Simulation summary

r²SCAN predicts that Al1 Pd2 Sr1 Zn1 (space group No. 119) has a cell volume per atom of 20.0 A^3/atom.

PET-OMat-S (machine-learned potential) gives Al4 C3 (space group No. 12) a cell volume per atom of 11.7 A^3/atom. When Al4 C3 (R3m) is measured, the volume is 11.39 Å³/atom (diffraction).

PBEsol gives Cl2 Hg1 O2 Pb2 (space group No. 12) a cell volume per atom of 21.6 A^3/atom.

PET-OMat-S (machine-learned potential) gives Ba1 Ca1 Co1 N2 (space group No. 12) a cell volume per atom of 19.4 A^3/atom.

PET-OMat-S (machine-learned potential) gives scheelite-type CaMoO₄ (space group No. 88) a cell volume per atom of 13.4 A^3/atom. As measured, it has a volume of 12.99 Å³/atom (298 K, diffraction).

PBEsol predicts that AlB2NSb2 (space group Cm) has a cell volume per atom of 15.7 A^3/atom.

PBEsol predicts that Ba1 Ir1 O3 (space group No. 186) has a cell volume per atom of 14.7 A^3/atom. In the lab, Ba1 Ir1 O3 (Pm-3m) shows a volume of 13.79 Å³/atom (diffraction).

HSE06 predicts that Cd1 S1 Te2 Zn2 (space group No. 8) has a cell volume per atom of 27.7 A^3/atom.

PBEsol gives O7 S1 Sn4 (space group No. 146) a cell volume per atom of 12.1 A^3/atom.

SevenNet-0 (machine-learned potential) predicts that Ge1 Hf2 Sn2 Zr4 (space group No. 38) has a cell volume per atom of 22.2 A^3/atom.

r²SCAN gives Cu2 S3 Zr1 (space group No. 12) a cell volume per atom of 18.8 A^3/atom.

rVV10 gives Co3 Ni1 S1 Se7 (space group No. 8) a cell volume per atom of 18.5 A^3/atom.

SevenNet-l3i5 (machine-learned potential) gives FeSO4 (space group Pmn21) (remark: not the ground state) a cell volume per atom of 11.7 A^3/atom. In experiments on FeSO4 (Pnma), the volume is 11.81 Å³/atom (293 K, diffraction).

PBEsol predicts that ordered Sc₃Ga₀.₅Al₀.₅ (space group No. 38) has a cell volume per atom of 20.6 A^3/atom.

r²SCAN predicts that LaSeF (space group P63/mmc) has a cell volume per atom of 21.2 A^3/atom.

r²SCAN gives Ba2Al (space group P-62m) a cell volume per atom of 43.8 A^3/atom.

r²SCAN gives Rb2KTa3O9 (space group P3m1) a cell volume per atom of 13.1 A^3/atom.

r²SCAN predicts that S2 Se3 Si1 Y6 (space group No. 12) has a cell volume per atom of 23.3 A^3/atom.

MACE-MPA-0 (machine-learned potential) predicts that Cu1 Ga3 La1 (space group No. 42) has a cell volume per atom of 19.6 A^3/atom. In the lab, Cu1 Ga3 La1 (I4mm) shows a volume of 19.17 Å³/atom (293 K, diffraction).

r²SCAN gives Al1 Ga2 Ni6 Y6 (space group No. 71) a cell volume per atom of 18.5 A^3/atom.

r²SCAN gives Au2 Hf1 Pd1 (space group No. 59) a cell volume per atom of 17.2 A^3/atom.

r²SCAN predicts that ordered Rb₀.₂₅K₀.₇₅GaH (space group No. 6) has a cell volume per atom of 22.3 A^3/atom.

SevenNet-l3i5 (machine-learned potential) predicts that Cd1 Cs1 Li1 O2 (space group No. 12) has a cell volume per atom of 18.4 A^3/atom.

PBEsol gives Ga2 La1 Zr2 (space group No. 139) a cell volume per atom of 22.8 A^3/atom.

PBEsol gives ordered Cs₀.₂₅K₀.₇₅ScTe₂ (space group No. 44) a cell volume per atom of 32.3 A^3/atom.

r²SCAN predicts that CaMg3F8 (space group Immm) has a cell volume per atom of 12.1 A^3/atom.

MACE-MPA-0 (machine-learned potential) gives TiVGe (space group P4/nmm) a cell volume per atom of 15.0 A^3/atom.

MACE-MPA-0 (machine-learned potential) gives Ac1 Ba1 I1 O2 (space group No. 107) a cell volume per atom of 28.0 A^3/atom.

PBEsol gives Ge2 La2 Ni3 Pt1 Si2 (space group No. 24) a cell volume per atom of 16.6 A^3/atom.

r²SCAN predicts that F4 In1 K3 (space group No. 160) has a cell volume per atom of 19.7 A^3/atom.

r²SCAN predicts that Cu1 Sn1 Zr1 (space group No. 62) has a cell volume per atom of 18.7 A^3/atom.

PET-OMat-S (machine-learned potential) gives ordered Al₀.₇₅Ga₀.₂₅P₀.₂₅As₀.₅Sb₀.₂₅ (space group No. 1) a cell volume per atom of 24.4 A^3/atom.